First-principles data

Compound & Symmetry & Case & Theory & Result & experimental value \\
\hline
GeSb2SeTe3 & R3m & - & rev-vdW-DF2 & cell volume per atom 29.9 Å3/atom & - \\
Ag$_{2}$InGaSe$_{4}$(1 0 0) & I-4 & 12.0-Å-thick slab & HSE06@PBE & theoretical direct gap E$_{g}$,dir 1.462 eV & bulk AgGa0.5In0.5Se2 (alloy, I-42d): band gap = 1.4 eV (optical transmission edge) \\
Ru$_{3}$Pt(1 0 0) & Imm2 & 8.1-Å-thick slab & DFT-PBE & work function 4.76 eV & - \\
TaNb$_{2}$N$_{3}$ & Cm & point defect C$_\text{N}$ (next to 3 Nb and 3 Ta), sublattice concentration 1/18 & DFT-PBEsol & substitution energy 1.91 eV & - \\